Simulation summary

compound, space group, case, functional, remark, result, experimental value
InBSb2, "P-4m2, No. 115", +1% biaxial strain parallel to (100), DFT-PBEsol, -, c 6.235 Å; crystal density 5.975 g/cm³; mean nearest-neighbor separation 2.470 Å; d_min(In–first shell) 2.768 Å; first-shell In bond distance (max.) 2.770 Å; strain perpendicular to the (100) plane -1.038 %, -
InPS4, "I-4, No. 82", +1% strain applied along the [100] axis, DFT-PBE, -, c 9.086 Å; crystal density 2.892 g/cm³; mean nearest-neighbor separation 2.137 Å; d_min(In–first shell) 2.524 Å; first-shell In bond distance (max.) 2.525 Å; average transverse strain -0.199 %, "unstrained InPS4 (I-4): a = 5.6, c = 9.02 Å (structure determination); unstrained InPS4 (tetragonal, I-4): density 3.16 g/cm³"
KNbO3 (potassium niobium oxide), "P4mm, No. 99", +1% strain applied along the [100] axis, DFT-PBEsol, -, c 4.044 Å; crystal density 4.651 g/cm³; mean nearest-neighbor separation 2.101 Å; d_min(K–first shell) 2.776 Å; first-shell K bond distance (max.) 2.916 Å; average transverse strain -0.260 %, "unstrained KNbO3 (perovskite type): density 4.62 g/cm³ (X-ray cell volume); unstrained KNbO3 (tetragonal perovskite, P4mm): a = 4.002, c = 4.064 Å"
Mn2Pt3Ni3, P4mm, +1% uniaxial strain along [100], DFT-PBEsol, -, c 7.208 Å; crystal density 14.14 g/cm³; mean nearest-neighbor separation 2.529 Å; d_min(Mn–first shell) 2.466 Å; first-shell Mn bond distance (max.) 2.766 Å; average transverse strain -0.377 %, -
ZrGeSi4N8, "R3m, No. 160", -1% biaxial strain parallel to (11-20), DFT-PBE, -, c 14.19 Å; crystal density 4.809 g/cm³; mean nearest-neighbor separation 1.862 Å; d_min(Si–first shell) 1.753 Å; first-shell Si bond distance (max.) 1.996 Å; strain perpendicular to the (11-20) plane 0.527 %, -
SnF4, I4/mmm, +0.8% biaxial strain in the (001) plane, r²SCAN+D3(BJ), doubtful, c 7.697 Å; d_min(F–first shell) 1.897 Å, "unstrained SnF4 (SnF4 type, I4/mmm): a = 4.048, c = 7.93 Å"
SiO2 (silicon dioxide), "I4/mmm, No. 139", -1% strain applied along the [100] axis, DFT-r2SCAN, -, c 5.232 Å; crystal density 1.913 g/cm³; mean nearest-neighbor separation 1.603 Å; d_min(Si–first shell) 1.601 Å; first-shell Si bond distance (max.) 1.610 Å; average transverse strain 0.384 %, "unstrained SiO2 (amorphous, fused quartz glass): density 2.2 g/cm³ (293 K)"
MgSr4Li, "I422, No. 97", +3% biaxial strain parallel to (100), DFT-PBEsol, -, c 7.143 Å; crystal density 2.424 g/cm³; mean nearest-neighbor separation 3.611 Å; d_min(Sr–first shell) 3.630 Å; first-shell Sr bond distance (max.) 4.669 Å; strain perpendicular to the (100) plane -3.538 %, -
calcite-type zinc(II) carbonate, -, -3% biaxial strain parallel to (10-10), DFT-PBE, -, c 14.79 Å; crystal density 4.426 g/cm³; mean nearest-neighbor separation 1.448 Å; d_min(Zn–first shell) 2.070 Å; first-shell Zn bond distance (max.) 2.159 Å; strain perpendicular to the (10-10) plane 2.420 %, "unstrained ZnCO3 (calcite type, R-3c): density 4.43 g/cm³; unstrained ZnCO3 (smithsonite, R-3c): a = 4.653, c = 15.026 Å"
ZrHfC2, "R-3m, No. 166", +1.6% biaxial strain parallel to (11-20), DFT-PBEsol, -, c 16.32 Å; crystal density 9.547 g/cm³; mean nearest-neighbor separation 2.323 Å; d_min(Zr–first shell) 2.341 Å; first-shell Zr bond distance (max.) 2.368 Å; strain perpendicular to the (11-20) plane -0.803 %, -
CsSnClIBr, P4/mmm, +1.2% uniaxial strain along [100], DFT-r2SCAN, -, c 22.10 Å; crystal density 3.954 g/cm³; mean nearest-neighbor separation 3.131 Å; d_min(Sn–first shell) 2.716 Å; first-shell Sn bond distance (max.) 3.085 Å; average transverse strain -0.142 %, -
tetragonal barium titanium oxide, "P4mm, No. 99", +0.5% strain applied along the [100] axis, DFT-r2SCAN, -, c 4.075 Å; crystal density 5.973 g/cm³; mean nearest-neighbor separation 2.097 Å; d_min(Ti–first shell) 1.845 Å; first-shell Ti bond distance (max.) 2.005 Å; average transverse strain -0.185 %, "unstrained BaTiO3 (P4mm): density 6.08 g/cm³; unstrained BaTiO3 (tetragonal, P4mm): a = 3.992, c = 4.036 Å (bulk)"
HfV2H4, I41/a, -2% biaxial strain in the (100) plane, DFT-PBE, -, c 7.675 Å; crystal density 8.383 g/cm³; mean nearest-neighbor separation 1.818 Å; d_min(Hf–first shell) 2.014 Å; first-shell Hf bond distance (max.) 2.037 Å; strain perpendicular to the (100) plane 2.133 %, -
Ga2In2SSe3, "P3m1, No. 156", -1.5% biaxial strain parallel to (0001), PBE+D3(BJ), doubtful, c 16.41 Å, -
CoTa2O6 (cobalt(II) tantalate), "P4_2/mnm, No. 136", +1.5% strain applied along the [100] axis, DFT-PBEsol, -, c 8.975 Å; crystal density 8.411 g/cm³; mean nearest-neighbor separation 1.991 Å; d_min(O–first shell) 1.972 Å; first-shell O bond distance (max.) 2.080 Å; average transverse strain -0.582 %, "unstrained CoTa2O6 (P42/mnm): a = 4.736, c = 9.171 Å (powder, neutron diffraction)"
HfSiC2, "R3m, No. 160", -, DFT-PBE, doubtful, c 16.82 Å, -
AlGa2PAs2, "I-4m2, No. 119", -2.4% biaxial strain parallel to (100), DFT-PBEsol, -, c 16.36 Å; crystal density 4.543 g/cm³; mean nearest-neighbor separation 2.378 Å; d_min(As–first shell) 2.406 Å; first-shell As bond distance (max.) 2.428 Å; strain perpendicular to the (100) plane 1.549 %, -
Ga2Ca, "R-3m, No. 166", -, DFT-PBEsol, -, c 27.89 Å; crystal density 4.146 g/cm³; mean nearest-neighbor separation 2.679 Å, -
WGeSi, "I4mm, No. 107", +1.5% biaxial strain parallel to (100), DFT-PBEsol, -, c 8.136 Å; crystal density 10.88 g/cm³; mean nearest-neighbor separation 2.648 Å; d_min(W–first shell) 2.643 Å; first-shell W bond distance (max.) 2.785 Å; strain perpendicular to the (100) plane -0.847 %, -
AlScN2, "Pna2_1, No. 33", -, DFT-PBEsol, doubtful, c 4.789 Å, -
NaLiTa2O6, R3, -2% biaxial strain in the (10-10) plane, DFT-PBE, -, c 13.62 Å; crystal density 7.135 g/cm³; mean nearest-neighbor separation 1.985 Å; d_min(Li–first shell) 2.137 Å; first-shell Li bond distance (max.) 2.306 Å; strain perpendicular to the (10-10) plane 1.138 %, -
CeAg2As2, "P-3m1, No. 164", -1% biaxial strain parallel to (10-10), DFT-PBE, -, c 6.762 Å; crystal density 7.593 g/cm³; mean nearest-neighbor separation 2.733 Å; d_min(As–first shell) 2.683 Å; first-shell As bond distance (max.) 2.951 Å; strain perpendicular to the (10-10) plane 0.816 %, -
AlGaN2, "P3m1, No. 156", -0.8% biaxial strain parallel to (10-10), DFT-PBE, -, c 15.31 Å; crystal density 4.667 g/cm³; mean nearest-neighbor separation 1.917 Å; d_min(Al–first shell) 1.900 Å; first-shell Al bond distance (max.) 1.922 Å; strain perpendicular to the (10-10) plane 0.484 %, -
Ni4YB, "P6/mmm, No. 191", +3.6% biaxial strain parallel to (10-10), DFT-r2SCAN, -, c 7.130 Å; crystal density 7.280 g/cm³; mean nearest-neighbor separation 2.250 Å; d_min(B–first shell) 2.030 Å; first-shell B bond distance (max.) 2.074 Å; strain perpendicular to the (10-10) plane -2.633 %, -
Nb2CaBaO6, "P4/mmm, No. 123", +1.5% strain applied along the [100] axis, DFT-PBEsol, -, c 8.020 Å; crystal density 5.794 g/cm³; mean nearest-neighbor separation 2.168 Å; d_min(Ca–first shell) 2.774 Å; first-shell Ca bond distance (max.) 2.865 Å; average transverse strain -0.368 %, -
BN (boron nitride), "P-6m2, No. 187", +1% strain applied along the [11-20] axis, rev-vdW-DF2, -, c 6.478 Å; crystal density 2.313 g/cm³; mean nearest-neighbor separation 1.450 Å; d_min(N–first shell) 1.450 Å; first-shell N bond distance (max.) 1.458 Å; average transverse strain -0.114 %, "unstrained BN (cubic (β), F-43m): density 3480 kg/m³; unstrained BN (α-BN, graphite type, P-6m2): a = 2.504, c = 6.674 Å"
WMoAl10, P312, +2% uniaxial strain along [11-20], DFT-PBEsol, -, c 8.800 Å; crystal density 4.956 g/cm³; mean nearest-neighbor separation 2.735 Å; d_min(Mo–first shell) 2.731 Å; first-shell Mo bond distance (max.) 2.858 Å; average transverse strain -0.391 %, -
GaIn2ScO6, "R3, No. 146", +2% strain applied along the [1-100] axis, DFT-PBEsol, -, c 14.12 Å; crystal density 6.259 g/cm³; mean nearest-neighbor separation 2.030 Å; d_min(Sc–first shell) 2.041 Å; first-shell Sc bond distance (max.) 2.204 Å; average transverse strain -0.713 %, -
PdCoF4, "Cmmm, No. 65", -, DFT-PBE, doubtful, c 3.221 Å; d_min(F–first shell) 1.963 Å, -
Al2LaB, "P6_222, No. 180", -1% strain applied along the [11-20] axis, DFT-PBE, -, c 8.283 Å; crystal density 4.520 g/cm³; mean nearest-neighbor separation 2.426 Å; d_min(B–first shell) 2.193 Å; first-shell B bond distance (max.) 2.205 Å; average transverse strain 0.333 %, -
orthorhombic silver difluoride, -, +3% biaxial strain parallel to (001), r²SCAN+D3(BJ), doubtful, c 5.351 Å, "AgF2 (orthorhombic Pbca): a = 5.568, b = 5.831, c = 5.101 Å (single crystal, single-crystal X-ray diffraction, on the paper's own axes)"
In2Ag9Au, "P4/mmm, No. 123", +1.2% biaxial strain parallel to (100), DFT-PBEsol, -, c 12.30 Å; crystal density 11.03 g/cm³; mean nearest-neighbor separation 2.879 Å; d_min(Au–first shell) 2.850 Å; first-shell Au bond distance (max.) 2.924 Å; strain perpendicular to the (100) plane -1.504 %, -